compound  symmetry  system  functional  remark  volume [Å³/atom]  experiment
cesium sodium cadmium fluoride Cs2NaCdF6  Fm-3m  external pressure of 4 GPa  optPBE-vdW  -  17.0  -
moncheite (platinum ditelluride)  -  (0001) biaxial strain, ε = -1.6%  rSCAN  -  26.1  unstrained PtTe2 (P-3m1): volume 24.43 Å³/atom (diffraction)
Ga2 S2 Te1  I41md  (110) biaxial strain, ε = +0.75%  MS0  -  26.5  -
intermetallic TiNbVW  F-43m  -  DFT-PBEsol  -  15.5  -
C2 Sb1 Si1 Ti4  P-6m2  -  DFT-PBEsol  -  13.6  -
ZrAu4  I4/m  -  hybrid DFT (HSE06)  -  18.0  -
As1 Ca2 Cu2 Sb1  P-6m2  -  hybrid DFT (HSE06)  -  21.9  -
Sr3PN  Cm  -  optPBE-vdW  -  28.0  -
K1 O2 Sb1  C2/c  -  DFT-PBEsol  -  18.6  -
Zn3S2Se  Immm  -  DFT (LDA)  -  16.1  -
TaNi3  Pm-3n  -  r2SCAN-L  -  12.5  TaNi3 (Pmmn): volume 12.34 Å³/atom (diffraction)
CaLaIn4  Imm2  -3% uniaxial strain along [100]  hybrid DFT (HSE06)  -  27.7  -
MoRu  P21/m  -  DFT (r2SCAN)  -  14.7  -
manganese ruthenium silicide Mn2RuSi  F-43m  -  DFT-PBEsol  doubtful  11.7  -
intermetallic Nb3MoRu2  P4/mmm  -  TM  -  16.0  -
AlN (aluminum nitride)  R3m  uniaxial strain ∥ [0001]: -1.6%  DFT (r2SCAN)  -  10.3  unstrained AlN (P63mc): volume 10.43 Å³/atom (diffraction)